Simulation summary

| compound | space group | case | experiment | theory | remark | result |
|---|---|---|---|---|---|---|
| Ga2Al2As3Sb | C2 | -1% biaxial strain in the (001) plane | - | HSE | - | longest Sb–X distance (X = first-shell neighbor) 2.622 Å; lattice strain Δd/d_0 of the (001) planes 0.724 % |
| tetragonal LiTi3 | P4/mmm | - | - | HSE | without LO-TO splitting | highest phonon wavenumber at q = 0 (without LO–TO splitting) 314 cm⁻¹ |
| rhombohedral magnesium thioaluminate | R-3m | - | MgAl2S4 (Pnma): volume 19.10 Å³/atom (diffraction) | PBEsol+D3 | - | average volume per atom 20 A^3/atom |
| trigonal BaIrO6Si | P312 | - | - | HSE03 | - | average volume per atom 14 A^3/atom |
| rhombohedral HgS3TeZn3 | R3m | - | - | r2SCAN+SOC | doubtful: it includes the strain energy of another functional's geometry | formation energy -0.7 eV atom⁻¹ |
| monoclinic CdHgS4Se2Zn4 | Cm | - | - | GGA-PBEsol | doubtful | mean clamped-ion dielectric constant 7.394; long-wavelength index of refraction (isotropic average) 2.719 |
| tetragonal Al2GeSiTa8 | P422 | - | - | r2SCAN-L | - | DOS near E_F (about ±0.4 eV) 0.604 states/eV per atom; excess enthalpy over a mechanical mixture of I422 Ta4AlSi and I422 Ta4AlGe -3.094 meV/atom |
| tetragonal In2LiPS2 | I-4m2 | - | - | r²SCAN | - | density 3.870 g cm⁻³; mean NN distance 2.473 Å; a-axis length 4.072 Å; unit-cell parameter c 17.16 Å; average P-site bond length (4 nearest neighbors) 2.530 Å |
| hexagonal Mo3N4W | P-6m2 | +1.6% uniaxial strain along [11-20], other dimensions held | - | PET-OMat-S (machine-learned potential) | - | lowest zone-centre optic mode frequency (negative when imaginary) 122.4 cm⁻¹ |
| tetragonal Mg2SSe | I-42d | - | - | r2SCAN+D4 | - | average volume per atom 24 A^3/atom |
| trigonal Hf2SeTe5Zr | P3m1 | - | - | rVV10 | - | second-order elastic constant C33 41.03 GPa; second-order elastic constant C44 13.50 GPa; ν_H 0.231 |
| tetragonal calcium selenogallate | I422 | - | - | PET-OMAD-S (machine-learned potential) | - | formation energy -1.0 eV atom⁻¹ |
| hexagonal HfTe | P-6m2 | - | - | SCAN | - | DOS near E_F (about ±0.2 eV) 0.113 states/eV per atom |
| rhombohedral Ag2AuNi | R3m | - | - | AM05 | - | net spin moment 0.1 μB per atom |
| CsNbCl6 | R-3 | at 2 GPa | - | GGA-PBEsol | - | calculated band gap 2.1 eV |
| hexagonal BaCdOPo | P6_3mc | - | - | r²SCAN | doubtful: two programs disagree under PBEsol | ε(0) 13 |